DFT results

VSnS3Se (space group Cm) by PBE+D3(BJ) → lattice parameter a 12.74 Å, b-axis lattice constant 3.461 Å, unit-cell edge length c 6.374 Å, calculated density 4.631 g/cc, average nearest-neighbor distance 2.424 Å, β (conventional cell) 118.4 degrees
ordered Sb2Te1.75S1.25, 2D sheet by PBE+D3 → CBM effective mass 0.15 m_e
InAlPSb (space group Pmm2), Al_In^{0}, 32-atom supercell by DFT (r2SCAN) → mean outward relaxation of the nearest neighbours around the defect -0.138 Å, max. displacement of host atoms 0.143 Å
TiCrH (1 1 0) (space group Amm2), 6.2 Å slab by DFT-PBE (remark: doubtful: it includes the strain energy of another functional's geometry) → E_surf 2.29 J/m^2
GaS (gallium monosulfide) (space group P-6m2), 2D sheet, 2-layer by r²SCAN+D3(BJ) → average nearest-neighbor distance 2.326 Å, separation of the outermost nuclei along the surface normal 12.35 Å, mean interlayer spacing ⟨d⟩ 7.767 Å
BiSb (bismuth antimonide) (space group R3m), (11-20) face, 11.0 Å slab by PBE+D3(BJ) (remark: doubtful: the gap is so narrow that the bands may be crossed or inverted) → calculated minimum direct band gap 0.217 eV
PbSiGe2 (space group R3m) by r²SCAN+SOC → calculated band gap 0.00 eV
MgZn4SSe4 (space group R3m) by vdW-DF-C09 → m_h* (harmonic average over directions) 0.316 m_e
Ag3InBi2O6 (space group C2/m) by DFT-PBEsol (remark: doubtful) → m_h* (harmonic average over directions) 1.516 m_e
wurtzite MgTe (space group P63mc), (10-10) surface, 15.8 Å film by PBE+D3 → electron affinity χ 3.37 eV
moganite (SiO2) (space group C2/c) by DFT-PBEsol → minimum nearest-neighbour distance 1.619 Å
Sr2TiSnO6 (1 0 0) (space group I4/m), 8.5 Å slab by DFT (r2SCAN) → E_surf 1.27 J/m^2
Be5Pd (space group Cm), at a (110) biaxial strain of -0.5% by DFT-PBE → lattice parameter a 7.316 Å, b-axis lattice constant 4.214 Å, unit-cell edge length c 4.243 Å
InGa3Al2N6 (space group Cm) by DFT-PBE → calculated largest gap near E_F 1.680 eV, calculated energy separation between the highest filled and lowest empty states 1.680 eV
rock-salt sodium fluoride (0 0 1), 11.3 Å slab by DFT (LDA) → E_surf 0.40 J/m^2
ordered MoS1.5Se0.5 (space group R3m), vanadium-on-Mo substitution (next to 6 S), on 1 of 8 sublattice sites by PBE+D3(BJ) → ΔE_sub -0.05 eV
ordered In0.5Ga0.5S, 2D sheet by hybrid DFT (HSE06) → calculated band gap 2.78 eV
ZrSnS4 (space group P2/m), 2D sheet, 2-layer by optB88-vdW → ionization energy 6.65 eV
rutile magnesium difluoride, Cu_Mg, on 1 of 8 sublattice sites by DFT-PBEsol → lattice parameter a 4.621 Å, unit-cell edge length c 3.076 Å, doped-site bond distance d_avg, averaged over the 6 nearest neighbours 2.031 Å, relative change in mean atomic volume 0.501 %
ordered W0.5Mo0.5O3 (space group Pmn2_1), 2D sheet, 2-layer by DFT-PBE → electron affinity χ 7.64 eV
ZrTiSeO5, 2D sheet by GLLB-SC → calculated band gap 1.40 eV
Al3Ga5Te2Se2S4 (space group P1) by DFT-PBE → formation energy referenced to the Pm phases of Al4TeSeS2 and Ga4TeSeS2 -20.93 meV atom⁻¹
SnGeSeS3 (space group Pm) by optB88-vdW → CBM effective mass 0.47 m_e
Nb2WMoSe8 (space group Pmm2) by r²SCAN+D3(BJ) → electronic DOS in a window of about ±0.4 eV centered on the Fermi energy 0.483 states/eV per atom
MgTi2O4 (space group I4_1/amd), V_Ti^{0}, 28-atom supercell by DFT (r2SCAN) → electronic DOS in a window of about ±0.4 eV centered on the Fermi energy 0.469 states/eV per atom
Li3Cl2I (1 1 0) (space group I4/mmm), 8.2 Å slab by DFT-PBEsol → E_surf 0.05 J/m^2
Heusler LiPd2Ge (space group Fm-3m), (110) surface, 10.6 Å film by DFT (r2SCAN) → electronic DOS in a window of about ±0.2 eV centered on the Fermi energy 0.423 states/eV per atom
YScTa2O8 (space group P1) by DFT-PBE (remark: doubtful: it includes the strain energy of another functional's geometry) → formation energy referenced to the P21 phases of YTaO4 and ScTaO4 7.293 meV atom⁻¹
rock-salt lead monoselenide by PET-OMAD-S (machine-learned potential) → isotropic shear modulus μ (Hill approximation) 21.63 GPa, Hill Young's modulus E_H 56.38 GPa, elastic stiffness c11 123.7 GPa, elastic stiffness c12 9.79 GPa, elastic stiffness c44 9.78 GPa, polycrystalline Poisson's ratio ν (Hill average) 0.303; vs experiment: shear modulus 25.9 GPa (clausthalite), Young's modulus 65.2 GPa (300 K, ultrasonic pulse-echo), C11 124 GPa (300 K), C12 19.3 GPa (300 K), C44 15.9 GPa (300 K), Poisson's ratio 0.29 (300 K, ultrasonic pulse-echo)
NbC (columbium carbide) (space group P6_3/mmc) by PET-MAD-S 1.6 (machine-learned potential) → formation enthalpy -0.62 eV atom⁻¹; vs experiment: NbC (Fm-3m): formation enthalpy -138.9 kJ/mol (298 K)
ordered GeS0.5Se0.5 (space group Pmn2_1) by rev-vdW-DF2 → lattice parameter a 3.789 Å, b-axis lattice constant 10.81 Å, unit-cell edge length c 4.350 Å
K2BiSbO6 (space group R3) by DFT-PBE (remark: doubtful) → m_h* (harmonic average over directions) 5.863 m_e